Within r2SCAN, BiPd₅Ca₂ in I4mm is found to have a mean atomic volume of 18.9 Å3/atom. Within r2SCAN, PdTl₃F₆ in I4/m is found to have a mean atomic volume of 18.4 Å3/atom. NbTi₃Zr in C2/m was studied in r2SCAN, where its mean atomic volume equals 18.7 Å3/atom. Bi₆Ca₈Sr in R3̄ was studied in r2SCAN+rVV10, where its mean atomic volume equals 36.0 Å3/atom. Within r2SCAN, ordered CoAs₀.₅P₀.₅ in Pmn2₁ is found to have a mean atomic volume of 12.2 Å3/atom. Within r2SCAN+rVV10, C16H14CoN8 in P21/c is found to have a mean atomic volume of 10.5 Å3/atom. Within r2SCAN+rVV10, YLa₃Se₆ in Pnnm is found to have a mean atomic volume of 27.5 Å3/atom. Y6Ru2Ga in Immm was studied in r2SCAN, where its mean atomic volume equals 25.3 Å3/atom. Within r2SCAN, RuRhO₄ in I4₁md is found to have a mean atomic volume of 10.4 Å3/atom. In experiments on C11H19NO4 (P1), the volume is 9.08 Å³/atom (293 K, diffraction). Within r2SCAN+rVV10, C₁₁H₁₉NO₄ in P1 is found to have a mean atomic volume of 8.2 Å3/atom. Within r2SCAN+rVV10, NH4Al(CO3)(OH)2 in Pnma is found to have a mean atomic volume of 7.8 Å3/atom. In experiments on Cu3(CO3)2(OH)2 (P21/c), the volume is 10.11 Å³/atom (diffraction). Within r2SCAN+U, azurite (Cu₃(CO₃)₂(OH)₂) is found to have a mean atomic volume of 10.1 Å3/atom. Experiment gives Nb2Rb3Br9 (P63/mmc) a volume of 31.99 Å³/atom (diffraction). Nb₂Rb₃Br₉ in P6₃/mmc was studied in r2SCAN+rVV10, where its mean atomic volume equals 31.4 Å3/atom. Sc2PdPt2Zn in Ibam was studied in r2SCAN, where its mean atomic volume equals 17.4 Å3/atom. NiLa₆Te₂ in P6̄2m was studied in r2SCAN+rVV10, where its mean atomic volume equals 30.2 Å3/atom. PtCeCl₆ in C2/m was studied in r2SCAN+rVV10, where its mean atomic volume equals 27.2 Å3/atom.